LuTl3 (Pm-3m): calculated and measured properties

Lattice constant a. Calculations give 4.756 Å with PBE and 4.644 Å with PBEsol. Experiment gives 4.653 Å (diffraction).

Volume. Calculations give 27.03 Å³/atom with PW91, 25.82 Å³/atom with r2SCAN, 25.03 Å³/atom with PBEsol, 23.82 Å³/atom with LDA, 26.97 Å³/atom with SevenNet-l3i5 (machine-learned potential), 26.89 Å³/atom with PBE, 25.74 Å³/atom with rSCAN, 24.97 Å³/atom with WC, 25.36 Å³/atom with r2SCAN+rVV10, 26.42 Å³/atom with MACE-MPA-0 (machine-learned potential) and 25.3 Å³/atom with PET-OMAD-S (machine-learned potential). Experiment gives 24.94 Å³/atom (diffraction).